Calculated properties

Formula	Symmetry	Theory	Remark	Result	measured
Ta9O21(AsO4)	I-4, tetragonal	r2SCAN	-	first-order pressure coefficient of the electronic gap 21.3 meV/GPa; calculated slope of E_g versus the natural logarithm of volume -4.03 eV; calculated hydrostatic deformation potential of the lowest direct gap (dE/d ln V) -2.99 eV; bulk modulus (K) 190 GPa	-
KNaV2O6	C2/c, monoclinic	r2SCAN	-	first-order pressure coefficient of the electronic gap -0.6 meV/GPa; calculated slope of E_g versus the natural logarithm of volume 0.02 eV; calculated hydrostatic deformation potential of the lowest direct gap (dE/d ln V) -0.07 eV; bulk modulus (K) 37.9 GPa	-
calcium hydride iodide	P4/nmm, tetragonal	r2SCAN+rVV10	-	first-order pressure coefficient of the electronic gap -179 meV/GPa; calculated slope of E_g versus the natural logarithm of volume 3.76 eV; calculated hydrostatic deformation potential of the lowest direct gap (dE/d ln V) 3.57 eV; bulk modulus (K) 21.0 GPa	-
PTO	P2/c, monoclinic	r2SCAN	-	first-order pressure coefficient of the electronic gap -1.9 meV/GPa; calculated slope of E_g versus the natural logarithm of volume 0.09 eV; calculated hydrostatic deformation potential of the lowest direct gap (dE/d ln V) 0.53 eV; bulk modulus (K) 43.9 GPa	PbTiO3 (tetragonal perovskite, P4mm): bulk modulus 88 GPa (single crystal, Brillouin light scattering)
Zn(BF4)F	C2/c, monoclinic	r2SCAN	-	first-order pressure coefficient of the electronic gap -9.2 meV/GPa; calculated slope of E_g versus the natural logarithm of volume 0.23 eV; calculated hydrostatic deformation potential of the lowest direct gap (dE/d ln V) 0.23 eV; bulk modulus (K) 25.4 GPa	-
Cs2LiAlH6	P-3m1	r2SCAN	-	first-order pressure coefficient of the electronic gap 182 meV/GPa; calculated slope of E_g versus the natural logarithm of volume -3.52 eV; calculated hydrostatic deformation potential of the lowest direct gap (dE/d ln V) -3.43 eV; bulk modulus (K) 19.4 GPa	-
PtS2Cl2	C2/m, monoclinic	r2SCAN+rVV10	-	first-order pressure coefficient of the electronic gap 52.9 meV/GPa; calculated slope of E_g versus the natural logarithm of volume -1.55 eV; calculated hydrostatic deformation potential of the lowest direct gap (dE/d ln V) -0.64 eV; bulk modulus (K) 29.4 GPa	-
C7H8Cl2O4	C2, monoclinic	r2SCAN+rVV10	-	first-order pressure coefficient of the electronic gap -54.4 meV/GPa; calculated slope of E_g versus the natural logarithm of volume 0.57 eV; calculated hydrostatic deformation potential of the lowest direct gap (dE/d ln V) 0.55 eV; bulk modulus (K) 10.5 GPa	-
C12H12FeO6	P21/c, monoclinic	r2SCAN+rVV10	-	first-order pressure coefficient of the electronic gap -13.2 meV/GPa; calculated slope of E_g versus the natural logarithm of volume 0.25 eV; calculated hydrostatic deformation potential of the lowest direct gap (dE/d ln V) 0.37 eV; logarithmic volume derivative of the magnetic moment -0.07; bulk modulus (K) 18.9 GPa	-
double perovskite La2CoFeO6	R-3, rhombohedral	r2SCAN+U	-	first-order pressure coefficient of the electronic gap 1.4 meV/GPa; calculated slope of E_g versus the natural logarithm of volume -0.25 eV; calculated hydrostatic deformation potential of the lowest direct gap (dE/d ln V) -0.15 eV; logarithmic volume derivative of the magnetic moment 0.69; bulk modulus (K) 180 GPa	-
Ca2CoTaO6	P21/m, monoclinic	r2SCAN+U	-	first-order pressure coefficient of the electronic gap 0.5 meV/GPa; calculated slope of E_g versus the natural logarithm of volume -0.08 eV; calculated hydrostatic deformation potential of the lowest direct gap (dE/d ln V) -0.07 eV; logarithmic volume derivative of the magnetic moment 0.01; bulk modulus (K) 171 GPa	-
Na6O(SO4)2	Fm-3m, cubic	r2SCAN	-	first-order pressure coefficient of the electronic gap 80.9 meV/GPa; calculated slope of E_g versus the natural logarithm of volume -3.94 eV; calculated hydrostatic deformation potential of the lowest direct gap (dE/d ln V) -3.96 eV; bulk modulus (K) 48.7 GPa	-
K2Pt(CN)4I2	P21/c, monoclinic	r2SCAN	-	first-order pressure coefficient of the electronic gap -95.8 meV/GPa; calculated slope of E_g versus the natural logarithm of volume 1.12 eV; calculated hydrostatic deformation potential of the lowest direct gap (dE/d ln V) 1.09 eV; bulk modulus (K) 11.7 GPa	-
CsBrF2	R-3m	r2SCAN	-	first-order pressure coefficient of the electronic gap 103 meV/GPa; calculated slope of E_g versus the natural logarithm of volume -1.19 eV; calculated hydrostatic deformation potential of the lowest direct gap (dE/d ln V) -1.61 eV; bulk modulus (K) 11.5 GPa	-
Bi6IrO12	R-3	r2SCAN	-	first-order pressure coefficient of the electronic gap -34.3 meV/GPa; calculated slope of E_g versus the natural logarithm of volume 2.56 eV; calculated hydrostatic deformation potential of the lowest direct gap (dE/d ln V) 2.20 eV; logarithmic volume derivative of the magnetic moment 0.72; bulk modulus (K) 74.8 GPa	-
RbVP2O7	P21/c	r2SCAN+U	-	first-order pressure coefficient of the electronic gap 2.4 meV/GPa; calculated slope of E_g versus the natural logarithm of volume -0.14 eV; calculated hydrostatic deformation potential of the lowest direct gap (dE/d ln V) -0.13 eV; logarithmic volume derivative of the magnetic moment 0.04; bulk modulus (K) 59.8 GPa	-
strontium amide	I41/amd, tetragonal	r2SCAN	-	first-order pressure coefficient of the electronic gap 55.9 meV/GPa; calculated slope of E_g versus the natural logarithm of volume -1.60 eV; calculated hydrostatic deformation potential of the lowest direct gap (dE/d ln V) -2.19 eV; bulk modulus (K) 28.6 GPa	-
chromium mononitride	P63/mmc, hexagonal	r2SCAN	-	first-order pressure coefficient of the electronic gap -1.1 meV/GPa; calculated slope of E_g versus the natural logarithm of volume 0.29 eV; calculated hydrostatic deformation potential of the lowest direct gap (dE/d ln V) 1.31 eV; logarithmic volume derivative of the magnetic moment 0.70; bulk modulus (K) 261 GPa	CrN (Pnma): bulk modulus 243 GPa (zero-pressure modulus from compression)
C10H19NO	P21, monoclinic	r2SCAN+rVV10	-	first-order pressure coefficient of the electronic gap 37.4 meV/GPa; calculated slope of E_g versus the natural logarithm of volume -0.43 eV; calculated hydrostatic deformation potential of the lowest direct gap (dE/d ln V) -0.43 eV; bulk modulus (K) 11.4 GPa	-
Be3Mn4Si3O12Se	P-43n, cubic	r2SCAN+U	-	first-order pressure coefficient of the electronic gap 18.4 meV/GPa; calculated slope of E_g versus the natural logarithm of volume -2.22 eV; calculated hydrostatic deformation potential of the lowest direct gap (dE/d ln V) -2.37 eV; logarithmic volume derivative of the magnetic moment 0.07; bulk modulus (K) 121 GPa	-
AgCuFeO4	C2/m, monoclinic	r2SCAN+U	-	first-order pressure coefficient of the electronic gap -13.3 meV/GPa; calculated slope of E_g versus the natural logarithm of volume 1.48 eV; calculated hydrostatic deformation potential of the lowest direct gap (dE/d ln V) 1.19 eV; logarithmic volume derivative of the magnetic moment 0.12; bulk modulus (K) 111 GPa	-
C20H20I3N4O2Re	P-1	r2SCAN+rVV10	-	first-order pressure coefficient of the electronic gap -125 meV/GPa; calculated slope of E_g versus the natural logarithm of volume 1.24 eV; calculated hydrostatic deformation potential of the lowest direct gap (dE/d ln V) 0.84 eV; bulk modulus (K) 9.9 GPa	-
ilmenite-type silver antimonate	-	r2SCAN	-	first-order pressure coefficient of the electronic gap -10.4 meV/GPa; calculated slope of E_g versus the natural logarithm of volume 1.03 eV; calculated hydrostatic deformation potential of the lowest direct gap (dE/d ln V) 0.93 eV; bulk modulus (K) 98.8 GPa	-
Er3CuSiS7	P63, hexagonal	r2SCAN	4f levels left out	first-order pressure coefficient of the electronic gap -49.5 meV/GPa; calculated slope of E_g versus the natural logarithm of volume 3.58 eV; calculated hydrostatic deformation potential of the lowest direct gap (dE/d ln V) 3.04 eV; bulk modulus (K) 72.3 GPa	-